First-principles data

When ZrCoAs in No. 216 is calculated with LDA, the elastic modulus C$_{44}$ is 88.08 GPa, the Poisson's ratio (Voigt–Reuss–Hill average) is 0.275, the isotropic aggregate V$_P$ is 6.180 km/s, the transverse elastic wave velocity in the polycrystal is 3.441 km/s and the elastic-constant Debye temperature T$_D$ is 456.7 K. As measured, Fe (Im-3m) has a Poisson's ratio of 0.293 (293 K, soft) and a longitudinal speed of sound of 5.85 km/s (293 K, isotropic solid). As measured, Fe (phase not stated) has a transverse speed of sound of 3240 m/s (Armco iron (commercially pure)). As measured, Fe (α, Im-3m) has a Debye temperature of 470 K (bulk). When Fe in No. 225 is calculated with rev-vdW-DF2 (remark: doubtful), the elastic modulus C$_{44}$ is 258.0 GPa, the Poisson's ratio (Voigt–Reuss–Hill average) is 0.245, the isotropic aggregate V$_P$ is 7.707 km/s, the transverse elastic wave velocity in the polycrystal is 4.478 km/s and the elastic-constant Debye temperature T$_D$ is 684.2 K. When Ni$_2$Cu$_2$N in No. 123 is calculated with SevenNet-0 (machine-learned potential), the elastic modulus C$_{44}$ is 37.12 GPa. We ran PET-OMat-S (machine-learned potential) on MnFeNi$_6$ in No. 123 and found that its elastic modulus C$_{44}$ is 133.2 GPa, its Poisson's ratio (Voigt–Reuss–Hill average) is 0.271, its isotropic aggregate V$_P$ is 5.859 km/s, its transverse elastic wave velocity in the polycrystal is 3.284 km/s and its elastic-constant Debye temperature T$_D$ is 487.2 K. Experiment gives K (Im-3m) a C44 of 1.88 GPa (single crystal) and a Poisson's ratio of 0.35 (bcc, polycrystal, derived from measured elastic moduli). We ran rev-vdW-DF2 on bcc K and found that its elastic modulus C$_{44}$ is 2.64 GPa and its Poisson's ratio (Voigt–Reuss–Hill average) is 0.388. We ran MACE-MPA-0 (machine-learned potential) on BaInBi in No. 194 and found that its elastic modulus C$_{44}$ is 11.17 GPa and its Poisson's ratio (Voigt–Reuss–Hill average) is 0.435. We ran MACE-MPA-0+D3(BJ) (machine-learned potential) on ordered InTe$_{0.5}$Se$_{0.5}$ in No. 160 and found that its elastic modulus C$_{44}$ is 7.55 GPa and its Poisson's ratio (Voigt–Reuss–Hill average) is 0.294. We ran MACE-MPA-0 (machine-learned potential) on K$_6$BiAs in No. 123 and found that its elastic modulus C$_{44}$ is 10.70 GPa, its Poisson's ratio (Voigt–Reuss–Hill average) is 0.313, its isotropic aggregate V$_P$ is 2.671 km/s, its transverse elastic wave velocity in the polycrystal is 1.394 km/s and its elastic-constant Debye temperature T$_D$ is 139.3 K. When GaAl$_2$P$_2$N in No. 156 is calculated with MACE-MPA-0 (machine-learned potential), the elastic modulus C$_{44}$ is 45.64 GPa, the Poisson's ratio (Voigt–Reuss–Hill average) is 0.304, the empirically estimated Vickers hardness is 6.878 GPa, the isotropic aggregate V$_P$ is 7.061 km/s, the transverse elastic wave velocity in the polycrystal is 3.746 km/s and the elastic-constant Debye temperature T$_D$ is 484.5 K. Experiment gives InAs (F-43m) a Poisson's ratio of 0.28 (polycrystal), a longitudinal speed of sound of 4.2 km/s and a transverse speed of sound of 2.35 km/s. Experiment gives InAs (sphalerite, F-43m) a Vickers hardness of 3.3 GPa and a Debye temperature of 249 K (0 K). When wurtzite InAs is calculated with PBEsol, the elastic modulus C$_{44}$ is 21.28 GPa, the Poisson's ratio (Voigt–Reuss–Hill average) is 0.299, the empirically estimated Vickers hardness is 3.889 GPa, the isotropic aggregate V$_P$ is 4.014 km/s, the transverse elastic wave velocity in the polycrystal is 2.149 km/s and the elastic-constant Debye temperature T$_D$ is 234.6 K. We ran SevenNet-0 (machine-learned potential) on LiBiO$_3$ in No. 148 and found that its elastic modulus C$_{44}$ is 5.78 GPa and its Poisson's ratio (Voigt–Reuss–Hill average) is 0.385. We ran PET-OMat-S (machine-learned potential) on Cd2Zn2SeSTe2 in #156 and found that its elastic modulus C$_{44}$ is 14.75 GPa.